Q: What does hybrid DFT (HSE06) give for TaNbCu3In3 [P4mm]?
A: The theoretical bandgap is 0.0 eV.

Q: What does r2SCAN+D3(BJ) give for CdHg5S2Se4 [No. 1] (+1% biaxial strain in (001), no Poisson relaxation)?
A: The theoretical bandgap is 0.0 eV.

Task: estimate the HSEsol result for MgNi2Al [No. 194].
Answer: theoretical bandgap 0.0 eV

Q: What does HSE12s give for MgRh2Si [No. 123]?
A: The theoretical bandgap is 0.0 eV.

Q: What does DD-RSH-CAM give for Sc2GaAl3N6 [No. 156]?
A: The theoretical bandgap is 2.7 eV.

Task: estimate the DFT (LDA) result for BSe [No. 166] (+2% biaxial strain in (0001), no Poisson relaxation).
Answer: theoretical bandgap 1.5 eV

Task: estimate the DFT-PBEsol result for stannite Cu2HgGeS4 [I-42m] (+1% biaxial strain in the (110) plane, other dimensions held).
Answer: theoretical bandgap 0.0 eV
When unstrained Cu2HgGeS4 (high-temperature orthorhombic, Pmn21) is measured, the band gap is 1.6 eV.

Task: estimate the hybrid DFT (HSE06) result for Ga2Al2B3Sb7 [I-4m2].
Answer: theoretical bandgap 0.6 eV

Task: estimate the optPBE-vdW result for YNbO4 [No. 141].
Answer: theoretical bandgap 4.1 eV
Measurements on YNbO4 (monoclinic fergusonite, C2/c) find a band gap of 4.56 eV (powder, 300 K, diffuse reflectance).

Task: estimate the PBE0 result for PbGeO4 [No. 109] (keeping the SnGeO4 lattice).
Answer: theoretical bandgap 3.1 eV

Q: What does hybrid DFT (HSE06) give for Y4Ti4Sn3Ge [I4mm]?
A: The theoretical bandgap is 0.0 eV.

Task: estimate the hybrid DFT (HSE06) result for ordered CdIn0.5Ga1.5O4 [No. 166] (keeping the Zn2InGa3O8 lattice).
Answer: theoretical bandgap 3.6 eV

Q: What does DD-r2SCANH+SOC give for GaAlB3N5 [No. 160] (at a pressure of 10 GPa)?
A: The theoretical bandgap is 4.3 eV.

Q: What does hybrid DFT (HSE06) give for InGa2AlO6 [R-3]?
A: The theoretical bandgap is 4.4 eV.

Task: estimate the r2SCAN+SOC result for CuPt4 [No. 87] (-1.6% equibiaxial strain in (001)).
Answer: theoretical bandgap 0.0 eV

Task: estimate the DFT-PBEsol result for ZrCuGa [No. 187].
Answer: theoretical bandgap 0.0 eV

Task: estimate the r2SCANh result for Sr2CdP2 [P3m1].
Answer: theoretical bandgap 1.0 eV

Q: What does hybrid DFT (HSE06) give for Ti3Mn [No. 71] (at a pressure of 4.5 GPa)?
A: The theoretical bandgap is 0.0 eV.

Task: estimate the HSE06+D3(BJ) result for monoclinic SiAs [No. 12] (at a pressure of 6 GPa).
Answer: theoretical bandgap 0.5 eV
Experimentally, SiAs (C2/m) at ambient pressure has a band gap of 1.45 eV (powder, diffuse reflectance).

Task: estimate the hybrid DFT (HSE06) result for In2Al2PBi3 [No. 115].
Answer: theoretical bandgap 0.0 eV

Task: estimate the hybrid DFT (HSE06) result for AlO [I4/mmm].
Answer: theoretical bandgap 3.7 eV

Task: estimate the evGW0@r2SCAN result for rhombohedral BaTiO3 [No. 160] (under uniaxial strain of +1.5% in the [11-20] direction, other dimensions fixed).
Answer: theoretical bandgap 4.4 eV
In experiments on unstrained BaTiO3 (tetragonal, P4mm), the band gap is 3.3 eV.

Q: What does DFT (r2SCAN) give for Hg2BrI [P42cm]?
A: The theoretical bandgap is 0.0 eV.

Task: estimate the HSEsol result for MgBeSi2As4 [No. 82].
Answer: theoretical bandgap 1.7 eV